Simulation summary

We ran r2SCAN+rVV10 on rhombohedral Sn3Se4 [R-3m] and found that its MFP below which phonons contribute 50% of κ_lat at 300 K (r²SCAN, BTE) is 12.9 nm and its four-phonon scattering rate of heat-carrying phonons normalized to their total rate at 300 K (Boltzmann equation, r2SCAN functional) is 8.2 %.
When defect chalcopyrite CdGa2Te4 [I-4] is calculated with HSEsol, the static relative permittivity is 10.9.
When FeB-type YPt is calculated with r2SCAN+rVV10, the volumetric mass density is 10.83 g/cc, the energy relative to competing phases is -93 meV/atom, the crystal binding energy relative to isolated atoms is 6.55 eV per atom and the DOS(EF) is 0.56 per eV per atom.
When trigonal LiLuTeS [P3m1] is calculated with r²SCAN, the atomic volume is 25.6 Å³/atom.
When ScInS3 [R-3] is calculated with r2SCAN+rVV10, the volumetric mass density is 3.96 g/cc, the energy relative to competing phases is 31 meV/atom and the crystal binding energy relative to isolated atoms is 4.68 eV per atom.
We ran Boltzmann equation in r2SCAN on rhombohedral K4OsO6 [R-3c] and found that its ratio of coherence conductivity κc to total lattice thermal conductivity κL at 300 K (BTE with the r2SCAN functional) is 19.38 %, its lattice thermal conductivity anisotropy κ_max/κ_min at 300 K (r2SCAN) is 1.4, its κ_lat along the lowest-conductivity axis (T = 300 K, r²SCAN) is 1.02 W/m-K, its mean relative phonon linewidth at 300 K (r2SCAN) is 5.0 % and its r2SCAN BTE lattice thermal conductivity at 300 K, averaged over x, y and z is 1.16 W/m-K.
When trigonal Li2BaTe2 [P-3m1] is calculated with HSE, the computed band-gap energy is 2.85 eV.
When InGa7N8 [Cm] is calculated with HSE, the computed band-gap energy is 2.69 eV.
We ran r²SCAN on Sr2PtZn3 [Fmmm] and found that its atomic volume is 24.1 Å³/atom.
When tetragonal Ga2AlSb3 [I-4m2] is calculated with r2SCAN+rVV10, the atomic volume is 28.7 Å³/atom.
We ran r²SCAN on chalcopyrite silver indium disulfide [I-42d] and found that its formation energy per atom is -0.58 eV per atom.
We ran r²SCAN on rhombohedral Re4As6Se3 [R3m] and found that its magnetic moment per atom is 0.00 μ_B/atom.
When tetragonal Pd6SnBi2 [I4mm] is calculated with r2SCAN+rVV10, the spectral width of the hyperbolic region is 0.00 eV, the CIE 1976 a,b chroma is 4, the CIE 1976 lightness (L*) is 85, the a* (CIE 1976 L*a*b*) is 0.00, the b* is 4 and the plasma energy (minimum over polarisation directions) is 2.90 eV.
When orthorhombic Y4Sb3Se [Cmmm] is calculated with r²SCAN, the K0 is 67 GPa.
When the (100) surface of MgTiN2 [I41/amd] is calculated with r²SCAN, the ionisation energy is 4.22 eV.
We ran r²SCAN on orthorhombic Sr3MgZn3 [Imm2] and found that its rigidity modulus is 10 GPa and its Young's modulus (Y) is 27 GPa.
We ran r²SCAN on the (01-18) facet of rhombohedral HgCdSeS [R3m] and found that its surface energy per unit area is 0.30 J/m².
We ran GGA-PBEsol on the (201) surface of Pr2Pt2In [P4/mbm] and found that its surface energy per unit area is 1.03 J/m².
When the (103) facet of tetragonal ordered Mg0.25Cd0.75Se [I-42m] is calculated with r2SCAN+rVV10, the surface energy per unit area is 0.69 J/m².
When GaN (wurtzite, P63mc) is measured, the thermal conductivity is 215 W/(m K) (in the basal plane, low defect density, natural isotopes) and the thermal conductivity is 225 W/(m K) (along c, low defect density, natural isotopes). We ran Boltzmann equation in PET-MAD, on a structure that the potential relaxed and DFT didn't on GaN [P63mc] (temperature: 300, grain: 20) and found that its coherence fraction κC/κL at 300 K (MLIP, BTE) is 0.07 %, its fraction of the scattering of heat-carrying phonons arising from four-phonon (4ph) processes at 300 K in a Boltzmann transport calculation with a machine learning interatomic potential (MLIP) is 6.6 %, its thermal-conductivity-weighted median phonon mean free path at 300 K from the BTE with a machine-learning interatomic potential is 324.6 nm, its κ_lat (a axis, 300 K, MLIP-BTE) is 213.18 W/m-K, its lattice contribution to the thermal conductivity along b at 300 K (Boltzmann transport, ML interatomic potential) is 213.18 W/m-K and its c-axis lattice thermal conductivity at 300 K from the Boltzmann transport equation with a machine-learned potential is 213.10 W/m-K.
We ran Meep, on r2SCAN+rVV10 on Zr3In [Pm-3m] and found that its wire grid polariser extinction ratio (ER) at 193 nm is 26.1 dB and its WGP transmittance T at λ = 193 nm is 28 %.
We ran r2SCAN+U on Sc2VO4 [C2/m] and found that its rigidity modulus is 92 GPa and its Young's modulus (Y) is 227 GPa.
We ran r2SCAN+rVV10 with independent particles and r2SCAN+rVV10's gap, at long wavelengths on monoclinic ordered ZrSe1.5S1.5 [Pm] (gap: own, wavelength: 589, thickness: 500) and found that its static refractive index in the independent-particle approximation is 3.01 and its static birefringence Δn (IPA) is 0.365.
As measured, PbCO3 (Pnma) has a volume of 13.50 Å³/atom (diffraction). We ran HSE on cerussite (lead(II) carbonate) [Pnma] and found that its atomic volume is 13.8 Å³/atom.
We ran r²SCAN on tetragonal Fe5Ni3 [P4/mmm] and found that its a* − b* is -0.4.
When Mg3SbN [Pm-3m] is calculated with r²SCAN, the volumetric mass density is 4.21 g/cc and the energy relative to competing phases is -37 meV/atom.
We ran HSE on monoclinic CaMg2Ga2N4 [Cm] and found that its computed band-gap energy is 2.87 eV.
When tetragonal ZrSnTe [I4/mmm] is calculated with r2SCAN+rVV10, the computed band-gap energy is 0.00 eV.
When LiBO2 [I-42d] is calculated with perturbation theory (r2SCAN), the optical dielectric constant (AMSET input) is 2.8.
When orthorhombic Li3Sr3Ni4N4 [Immm] is calculated with r²SCAN, the volumetric mass density is 4.09 g/cc, the energy relative to competing phases is -28 meV/atom, the crystal binding energy relative to isolated atoms is 3.98 eV per atom and the DOS(EF) is 0.40 per eV per atom.
When monoclinic Y5Mo2O12 [C2/m] is calculated with Meep, on r2SCAN with the gap of HSE06, the wire grid polariser extinction ratio (ER) at 193 nm is 12.3 dB and the WGP transmittance T at λ = 193 nm is 50 %.
We ran r2SCANh on tetragonal Zn2SnGeP4 [I-4] and found that its computed band-gap energy is 1.94 eV.